| Crystal | Space group | System | Functional | Result | lab value |
|---|---|---|---|---|---|
| intermetallic BaHg | Pm-3m | (001) biaxial strain, ε = +2% | PBE+D4 | frequency of the lowest Γ-point optical mode (negative values denote imaginary frequencies) 68.62 cm-1 | - |
| La2IrIn8 | P4/mmm | - | SCAN | volume 24.9 Å3/atom | volume = 24.79 Å³/atom (293 K, diffraction) |
| BiNbC<sub>2</sub> (bismuth niobium carbide) | P3m1 | - | PBE+D3(BJ) | formation enthalpy 0.78 eV/atom | - |
| Pb<sub>3</sub>ZnS<sub>4</sub> (lead zinc sulfide) | R-3m | pressurized to 2 GPa | DFT (PBEsol) | relative volume variation -2.807 % | - |
| VW<sub>2</sub>NbS<sub>8</sub> (vanadium tungsten niobium sulfide) | Pmm2 | +1.5% biaxial strain parallel to (010), zero out-of-plane strain | PBE+D3(BJ) | average nearest-neighbor distance ⟨d<sub>NN</sub>⟩ 2.400 Å; shortest V nearest-neighbour distance 2.365 Å; longest center-to-vertex distance in the V coordination polyhedron 2.395 Å | - |
| MgNiCl<sub>4</sub> (magnesium nickel chloride) | - | two-dimensional crystal | hybrid DFT (HSE06) | IP 8.35 eV | - |
| Co3Pd | P-6m2 | - | DFT (r2SCAN) | magnetic moment per atom 1.46 Bohr magnetons per atom | - |
| SnSiO<sub>4</sub> | P2 | pressurized to 4.5 GPa | MACE-MPA-0 (machine-learned potential) | volume 13.3 Å3/atom | - |